Ca3Cu2P4Zn2 (space group No. 164) by HSE06 -> computed widest gap in the density of states around E_F 0.685 eV, computed HOMO-LUMO energy gap ΔE_HL 0.685 eV
Cs2PdSb2 (space group No. 15), substitutional Ir impurity at the Pd site, substitution level 1/6 by HSEsol -> computed widest gap in the density of states around E_F 1.011 eV, computed HOMO-LUMO energy gap ΔE_HL 1.011 eV, total magnetic moment per cell 1 Bohr magnetons, highest spin magnetic moment among all atomic sites 0.684 Bohr magnetons
GeO2 (space group No. 46), substitutional Bi impurity at the Ge site, substitution level 1/12 by DD-r2SCANH (remark: doubtful) -> computed widest gap in the density of states around E_F 4.681 eV; vs measured: undoped GeO2 (rutile, P42/mnm): band gap 4.68 eV (10 K, optical absorption)
CuF5Hg (space group No. 2) by LDA+U -> computed widest gap in the density of states around E_F 1.661 eV, computed HOMO-LUMO energy gap ΔE_HL 0.452 eV
I4Po (space group No. 15), substitutional Ti impurity at the Po site, substitution level 1/8 by rVV10 -> computed widest gap in the density of states around E_F 1.122 eV, computed HOMO-LUMO energy gap ΔE_HL 1.122 eV
BeCdSSe (space group No. 156), neutral S vacancy, calculated in a cell of 36 atoms by mBEEF -> computed widest gap in the density of states around E_F 1.682 eV, computed HOMO-LUMO energy gap ΔE_HL 1.682 eV
BaAl2O4 (space group Ama2), neutral Al vacancy, 42-atom cell by vdW-DF -> computed widest gap in the density of states around E_F 3.611 eV, computed HOMO-LUMO energy gap ΔE_HL 0.282 eV; vs measured: undoped BaAl2O4 (P63): band gap 5.8 eV (approximate)
ordered Cd0.5Zn0.5S0.875Te0.125 (space group No. 6) by r2SCAN+D3(BJ) -> computed widest gap in the density of states around E_F 0.911 eV, computed HOMO-LUMO energy gap ΔE_HL 0.911 eV